{"compound": "ordered Hf₀.₅Zr₀.₅S₂", "space_group": "P2₁/m", "system": "nanosheet, 2 monolayers", "method": "vdW-DF", "remark": "doubtful", "mean electron mass [m_e]": 0.50}
{"compound": "VTiO₄", "space_group": "P4̄2₁m", "method": "PBEsol", "lattice constant a [Å]": 4.561, "lattice constant c [Å]": 5.771}
{"compound": "CsAlMo2O8", "space_group": "P-3m1", "system": "neutral Al-on-Mo antisite, 36-atom cell, from the pure elements", "method": "r2SCAN", "remark": "doubtful: it includes the strain energy of another functional's geometry", "defect formation energy [eV]": 5.15}
{"compound": "Ta3Ge4Si2", "space_group": "C2", "system": "(001) surface, 6.7 Å film", "method": "optB86b-vdW", "calculated band gap [eV]": 0.00}
{"compound": "Ba3SrS4", "space_group": "Pm-3m", "system": "Rb substituting for Sr, 1 in 4", "method": "revPBE", "calculated widest gap near the Fermi level [eV]": 2.698, "calculated gap between filled and empty levels [eV]": 0.000}
{"compound": "GaBi", "system": "(110) film, about 9 Å thick, with As for the outermost Bi", "method": "HSEsol", "electron affinity [eV]": 4.41}
{"compound": "ordered PdTe₀.₂₅Se₀.₂₅S₁.₅", "space_group": "P1", "method": "PBE", "calculated band gap [eV]": 0.00}
{"compound": "AlGa₂AsSb₂", "space_group": "P3m1", "system": "V_Sb× defect (next to 3 Al and 1 Ga), 24-atom cell, μi = μi(pure element)", "method": "MS2", "remark": "doubtful: it includes the strain energy of another functional's geometry", "defect formation energy [eV]": 3.39}
{"compound": "Ga2AlAs3", "space_group": "P3m1", "system": "(11-20) surface, 4.0 Å film", "method": "HSE06", "calculated band gap [eV]": 2.36}
{"compound": "TiH₂", "system": "(111) thin film, ~10 Å thick", "method": "PBEsol", "density of states within about 0.2 eV of the Fermi level [states/eV per atom]": 0.743}
{"compound": "HfTaCN", "space_group": "P1", "system": "Zr substituting for Hf (site 2 of 3), 1 in 6", "method": "PBEsol", "density of states within about 0.4 eV of the Fermi level [states/eV per atom]": 0.256}
{"compound": "LiGeSiN₃", "space_group": "Cm", "method": "PBE", "static permittivity": 9.5}
{"compound": "Sb2SSeTe", "space_group": "R3m", "system": "sheet, 2 layers", "method": "r2SCAN+D4", "remark": "doubtful", "ionization energy [eV]": 5.24}
{"compound": "FeTiB₂", "space_group": "Pmn2₁", "system": "(100)-oriented surface, 9.1 Å thick", "method": "r2SCAN", "remark": "not the ground state", "net moment [μB/atom]": 0.37}
{"compound": "scheelite HfGeO₄", "experiment": "volume = 10.34 Å³/atom (diffraction)", "method": "r2SCAN", "volume [Å³/atom]": 10.3}
{"compound": "tetragonal WSi₂", "space_group": "I4/mmm", "experiment": "formation enthalpy = -92.885 kJ/mol", "method": "BLYP", "remark": "doubtful: it includes the strain energy of another functional's geometry", "energy of formation [eV/atom]": 0.07}